DFT results

According to DFT-LDA, ordered Mg0.2Hg0.2Cd0.6S (R3m, no. 160) has a cell volume per atom of 24.1 Å³/atom.
According to PET-MAD-S 1.6 (machine-learned potential), ordered Si0.5Ge0.5 (Cm, no. 8) (-1% equibiaxial strain in (010)) has a cell volume per atom of 21.1 Å³/atom.
According to DFT (PBEsol), MoGePt (I4mm) has a cell volume per atom of 15.2 Å³/atom.
At the DFT (PBEsol) level, PbVS3 (Pm-3m, no. 221) shows a cell volume per atom of 19.4 Å³/atom.
Experiment gives unstrained SiO2 (P3221) a volume of 12.56 Å³/atom (298 K, diffraction). At the non-SCC DFTB (tight binding) level, low quartz (silicon dioxide) (uniaxial strain ε = +1.5% along [1-100]) shows a cell volume per atom of 12.4 Å³/atom.
Experimentally, unstrained SrAgAs (P63/mmc) has a volume of 24.55 Å³/atom (diffraction). At the DFT-LDA level, SrAgAs (P6_3/mmc, no. 194) (uniaxial strain ε = +2.4% along [1-100]) shows a cell volume per atom of 23.5 Å³/atom.
According to DFT (PBE), WReO6 (P4/mmm, no. 123) (pressure: 6 GPa) has a cell volume per atom of 13.5 Å³/atom.
According to GFN1-xTB (tight binding), ordered Al0.5Ga1.5O3 (Cm, no. 8) (-0.75% equibiaxial strain in (001)) has a cell volume per atom of 10.9 Å³/atom.
At the DFT (PBE) level, Sc3MnBC3 (Cm) shows a cell volume per atom of 11.8 Å³/atom.
At the DFT (PBE) level, Zn4AlVO8 (P2/m, no. 10) shows a cell volume per atom of 10.5 Å³/atom.
According to rev-vdW-DF2, HfTiO4 (P-421m) (+0.5% uniaxial strain along [100]) has a cell volume per atom of 11.4 Å³/atom.
At the MACE-MPA-0+D3(BJ) (machine-learned potential) level, Sn2PbSiO8 (C2) shows a cell volume per atom of 13.8 Å³/atom.
As measured, BaTe (Fm-3m) has a volume of 42.62 Å³/atom (diffraction). At the DFT (PBEsol) level, rock-salt BaTe (Fm-3m) shows a cell volume per atom of 41.9 Å³/atom.
According to DFT (PBEsol), CoPtCu6 (P-6m2) has a cell volume per atom of 11.8 Å³/atom.
In the lab, SrTiO3 (Pm-3m) shows a volume of 11.85 Å³/atom (diffraction). At the DFT (PBEsol) level, SrTiO3 (STO) (Amm2, no. 38) shows a cell volume per atom of 11.8 Å³/atom.
According to PET-OMAD-S (machine-learned potential), Pb3Nb2O8 (C2, no. 5) has a cell volume per atom of 15.8 Å³/atom.